When BaCaMg4Bi4 (P2/m) is calculated with r2SCAN, the ion-clamped dielectric constant is 10.73.
We ran HSE06 on Cs₂TlAlH₆ (Fm3̄m) and found that its calculated VBM–CBM gap is 1.76 eV.
When NbWO₅(OH) (P1) is calculated with r2SCAN+rVV10, the ρ is 5.94 g/cm^3, the energy above the convex hull of competing phases is 28 meV atom⁻¹ and the E_coh per atom is 6.18 eV atom⁻¹.
We ran r2SCAN with independent particles and r2SCAN's gap on K₂NiP₂ (Cmcm) and found that its electronic contribution to the relative permittivity at the independent-particle level is 8.84 and its polarization anisotropy of the absorption onset is 0.30 eV.
When Ba₂Mg(BO₃)₂ (R3̄m) is calculated with r2SCAN, the volume per atom is 12.4 Å³/atom. Measurements on Ba2Mg(BO3)2 (R-3m) find a volume of 12.38 Å³/atom (diffraction).
When rhombohedral BS (temperature: 300, carriers: holes, doping: 19) is calculated with r2SCAN, the electronic relative permittivity ε_el provided to AMSET is 5.9.
When Hg2NBr (P63/mmc) is calculated with r2SCAN+rVV10, the ρ is 7.67 g/cm^3, the energy above the convex hull of competing phases is 391 meV atom⁻¹ and the E_coh per atom is 1.81 eV atom⁻¹.
When Cs₃VTe₂S₂ (Fmm2) is calculated with r2SCAN+rVV10, the volume per atom is 40.8 Å³/atom.
When Na₃(SeO₃)F (R3m) is calculated with r2SCAN, the ΔE_f is -1.84 eV atom⁻¹.
When VMn (Pm-3m) is calculated with r2SCAN, the ΔE_f is -0.22 eV atom⁻¹.
We ran G0W0@r2SCAN on Li₃NbO₄ (Pmn2₁) and found that its minimum direct band gap E_g (G0W0 on r2SCAN) is 8.43 eV and its r2SCAN-based G0W0 direct–fundamental gap difference is 0.21 eV.
When Ag₂ZrBr₆ (R3̄) is calculated with r2SCAN+rVV10, the net spin moment is 0.00 Bohr magnetons per atom.
When AgScTe2 (R-3m) (temperature: 600, bands: hse06, carriers: electrons, doping: 19) is calculated with strained cells' stresses (r2SCAN+rVV10), the longitudinal modulus used as AMSET input is 85 GPa.
We ran r2SCAN on double perovskite Ba₂LuIrO₆ and found that its smallest principal plasma frequency ħω_p is 1.89 eV, its flat-surface solar absorptance is 78 % and its light transmittance τ_v of a layer of thickness 200 nm under daylight illumination is 19 %.
We ran r2SCAN on rocksalt SrS and found that its ρ is 3.60 g/cm^3, its energy above the convex hull of competing phases is -381 meV atom⁻¹ and its E_coh per atom is 4.84 eV atom⁻¹. Measurements on it find a density of 3.643 g/cm³ and a cohesive energy of 910 kJ/mol (heats of formation).
When Mg₃InS₄ (P4/mmm) is calculated with r2SCAN+rVV10, for the best-conducting or the mean polarisation, the threshold energy for interband transitions to give ε″ = 1 (most conductive or averaged polarisation) is 3.58 eV and the E_pl of the lowest plasmon mode (best-conducting or average polarization) is 1.75 eV.
We ran HSE06 on MgPdF₆ (R3̄) and found that its calculated VBM–CBM gap is 4.22 eV.
We ran r2SCAN on Ni₅Be₄Si₃ (R3̄m) and found that its bulk resistivity at room temperature is 7.2 μΩ cm.
When Li₂MgGa (F4̄3m) is calculated with r2SCAN, the ρ is 2.62 g/cm^3, the energy above the convex hull of competing phases is 6 meV atom⁻¹, the E_coh per atom is 2.18 eV atom⁻¹ and the DOS at E_F is 0.28 per eV per atom.
When NaSr₂IO₆ (R3̄) is calculated with r2SCAN+rVV10, the min. optical phonon freq. (Γ point) is 41 cm⁻¹, the wavenumber of the highest vibrational mode at the Brillouin zone center with TO–LO splitting is 770 cm⁻¹ and the mean wavenumber of the polar vibrational modes is 144 cm⁻¹.
We ran r2SCAN on Sc3Mg2In (P-3m1) and found that its ρ is 3.65 g/cm^3, its energy above the convex hull of competing phases is 7 meV atom⁻¹, its E_coh per atom is 3.23 eV atom⁻¹ and its DOS at E_F is 0.88 per eV per atom.
When LaDyAl₄ (F4̄3m) is calculated with linear response in PBEsol, the electron-phonon coupling constant λ is 0.96.
When SrZrO₃ (R3̄c) is calculated with r2SCAN (remark: without LO-TO splitting), the ω_max(Γ) is 801 cm⁻¹.
When Bi₂O₂(TeO₃) (Aem2) is calculated with r2SCAN, the ion-clamped dielectric constant is 5.02, the min. optical phonon freq. (Γ point) is 29 cm⁻¹, the wavenumber of the highest vibrational mode at the Brillouin zone center with TO–LO splitting is 767 cm⁻¹ and the lowest principal static relative permittivity is 15.88.